Computed values

## NaBi2TaO6 (R3), R3 order with 46% unlike pairs
HSE06 results
density: 8.066 g/cm³
mean distance to the nearest neighbour: 2.079 Å
lattice constant a: 5.908 Å
lattice constant c: 29.33 Å

## TaAu₃Ni (#15)
r²SCAN results
density: 17.18 g/cm³
mean distance to the nearest neighbour: 2.690 Å
lattice constant a: 4.885 Å
lattice constant b: 13.93 Å
lattice constant c: 4.881 Å
β of the conventional cell: 104.9 °

## rock-salt CdS
PBEsol results
density: 6.075 g/cm³
mean distance to the nearest neighbour: 2.703 Å
lattice constant a: 5.406 Å
shortest distance from Cd to another atom: 2.703 Å
lab value: a = 5.464 Å (powder); CdS (greenockite, hexagonal, P63mc): density 4.82 g/cm³

## Gd3Al (P4mm)
PBEsol results
remark: not the ground state
density: 7.907 g/cm³
mean distance to the nearest neighbour: 3.317 Å
lattice constant a: 4.717 Å
lattice constant c: 4.708 Å
mean distance from the Gd site to its first shell of neighbours: 3.312 Å

## ordered Al₀.₅Ga₀.₅B₂ (#12)
r²SCAN results
density: 4.345 g/cm³
mean distance to the nearest neighbour: 1.962 Å
lattice constant a: 6.061 Å
lattice constant b: 13.46 Å
lattice constant c: 6.059 Å
β of the conventional cell: 120.0 °

## RbLiCoSe₂ (#119)
PBEsol results
remark: not the ground state
density: 4.612 g/cm³
mean distance to the nearest neighbour: 2.645 Å
lattice constant a: 4.040 Å
lattice constant c: 13.64 Å
mean distance from the Co site to its 4 nearest neighbours: 2.423 Å

## In₄Al₂N₃Sb₃ (#156)
r²SCAN results
density: 6.037 g/cm³
mean distance to the nearest neighbour: 2.305 Å
lattice constant a: 3.356 Å
lattice constant c: 25.96 Å
mean distance from the Sb site to its 4 nearest neighbours: 3.089 Å

## C₆H₁₇SbN₂O₅ (#2)
HSE06+D3 results
density: 1.981 g/cm³
mean distance to the nearest neighbour: 1.133 Å
lattice constant a: 6.993 Å
lattice constant b: 9.222 Å
lattice constant c: 9.077 Å
mean distance from the Sb site to its 4 nearest neighbours: 1.880 Å

## Sc₄O₃ (#139)
r²SCAN results
density: 4.191 g/cm³
mean distance to the nearest neighbour: 2.211 Å
lattice constant a: 4.427 Å
lattice constant c: 9.211 Å
mean distance from the Sc site to its first shell of neighbours: 2.234 Å

## Au2MnSiSe4 (I-42m)
PBEsol results
density: 6.951 g/cm³
mean distance to the nearest neighbour: 2.404 Å
lattice constant a: 5.721 Å
lattice constant c: 11.57 Å
mean distance from the Au site to its 4 nearest neighbours: 2.563 Å

## MgPb4S2Se3 (R3m)
r²SCAN results
density: 5.662 g/cm³
mean distance to the nearest neighbour: 2.731 Å
lattice constant a: 4.125 Å
lattice constant c: 68.90 Å
mean distance from the Pb site to its 4 nearest neighbours: 2.968 Å

## Mg₂La₂Sb₂P (#139)
r²SCAN results
density: 5.093 g/cm³
mean distance to the nearest neighbour: 2.799 Å
lattice constant a: 4.788 Å
lattice constant c: 17.09 Å
mean distance from the P site to its 6 nearest neighbours: 2.552 Å

## RbMnBiCl₆ (#149)
PBEsol results
density: 3.270 g/cm³
mean distance to the nearest neighbour: 2.617 Å
lattice constant a: 6.809 Å
lattice constant c: 7.109 Å
mean distance from the Rb site to its 6 nearest neighbours: 3.282 Å

## FePbTeO₆ (#163)
r²SCAN results
density: 6.696 g/cm³
mean distance to the nearest neighbour: 1.966 Å
lattice constant a: 5.081 Å
lattice constant c: 10.80 Å

## LuSiO (R-3m)
r²SCAN results
density: 7.437 g/cm³
mean distance to the nearest neighbour: 2.266 Å
lattice constant a: 3.725 Å
lattice constant c: 24.42 Å
mean distance from the Lu site to its 4 nearest neighbours: 2.229 Å

## Nb₂Mn₃Al (#65)
r²SCAN results
density: 6.862 g/cm³
mean distance to the nearest neighbour: 2.671 Å
lattice constant a: 4.379 Å
lattice constant b: 13.03 Å
lattice constant c: 3.203 Å
mean distance from the Nb site to its 8 nearest neighbours: 2.694 Å

## In₂SnGeGa₂Se₆ (#38)
r²SCAN results
density: 5.999 g/cm³
mean distance to the nearest neighbour: 2.771 Å
lattice constant a: 5.720 Å
lattice constant b: 5.710 Å
lattice constant c: 17.53 Å
mean distance from the Se site to its 6 nearest neighbours: 2.882 Å

## SrNiPdGe (#187)
r²SCAN results
density: 6.575 g/cm³
mean distance to the nearest neighbour: 2.628 Å
lattice constant a: 4.237 Å
lattice constant c: 10.57 Å
mean distance from the Ge site to its 6 nearest neighbours: 2.489 Å

## InGa₂S₃ (#12)
r²SCAN+D3(BJ) results
density: 4.181 g/cm³
mean distance to the nearest neighbour: 2.368 Å
lattice constant a: 16.22 Å
lattice constant b: 3.659 Å
lattice constant c: 9.665 Å
β of the conventional cell: 103.9 °

## K₂LiSb (#63)
PBEsol results
density: 2.491 g/cm³
mean distance to the nearest neighbour: 3.101 Å
lattice constant a: 10.42 Å
lattice constant b: 8.549 Å
lattice constant c: 6.194 Å
mean distance from the Sb site to its 2 nearest neighbours: 2.676 Å

## Au₅Co (#65)
PBEsol results
density: 17.98 g/cm³
mean distance to the nearest neighbour: 2.790 Å
lattice constant a: 3.996 Å
lattice constant b: 12.03 Å
lattice constant c: 4.010 Å
mean distance from the Au site to its 12 nearest neighbours: 2.838 Å

## ZrRhAgSn (#216)
r²SCAN results
density: 9.637 g/cm³
mean distance to the nearest neighbour: 2.866 Å
lattice constant a: 6.619 Å
mean distance from the Zr site to its 8 nearest neighbours: 2.866 Å

## C14H4I6N4 (P-1)
r²SCAN+D3(BJ) results
density: 3.143 g/cm³
mean distance to the nearest neighbour: 1.460 Å
lattice constant a: 7.282 Å
lattice constant c: 9.730 Å
mean distance from the I site to its first shell of neighbours: 2.170 Å

## WSTe (#216)
PBEsol results
density: 8.716 g/cm³
mean distance to the nearest neighbour: 2.514 Å
lattice constant a: 10.15 Å
mean distance from the W site to its 6 nearest neighbours: 2.589 Å

## Co2Cu2Ni (P1)
PBEsol results
density: 9.378 g/cm³
mean distance to the nearest neighbour: 2.439 Å

## Co₃Ni (#194), under 8 GPa pressure
PBEsol results
density: 9.756 g/cm³
mean distance to the nearest neighbour: 2.410 Å
shortest distance from Ni to another atom: 2.417 Å

## Ag₂CdCa₃Ga₂S₈ (#1), under 8 GPa pressure
r²SCAN results
density: 4.568 g/cm³
mean distance to the nearest neighbour: 2.381 Å
mean distance from the Ca site to its 4 nearest neighbours: 2.769 Å

## C₂HgN₂Te₂ (#12)
HSE06+D3 results
density: 4.469 g/cm³
mean distance to the nearest neighbour: 1.624 Å
lattice constant a: 11.77 Å
lattice constant b: 4.434 Å
lattice constant c: 7.296 Å
β of the conventional cell: 97.59 °

## B₂Al₃InN₆ (#1)
PBEsol results
density: 4.433 g/cm³
mean distance to the nearest neighbour: 1.703 Å
lattice constant a: 5.120 Å
lattice constant b: 5.150 Å
lattice constant c: 5.193 Å
mean distance from the B site to its 4 nearest neighbours: 1.631 Å

## Fe₂CoPt₈ (#12)
PBEsol results
density: 18.53 g/cm³
mean distance to the nearest neighbour: 2.633 Å
lattice constant a: 13.82 Å
lattice constant b: 3.833 Å
lattice constant c: 6.059 Å
β of the conventional cell: 104.8 °

## InNbBr₅ (#74)
PBEsol results
density: 3.924 g/cm³
mean distance to the nearest neighbour: 2.625 Å
lattice constant a: 8.798 Å
lattice constant b: 9.812 Å
lattice constant c: 11.91 Å
mean distance from the Br site to its first shell of neighbours: 2.555 Å

## Li2InGaSe2Te2 (P1)
HSE06 results
density: 4.542 g/cm³
mean distance to the nearest neighbour: 2.528 Å
lattice constant a: 7.388 Å
lattice constant b: 7.411 Å
lattice constant c: 8.686 Å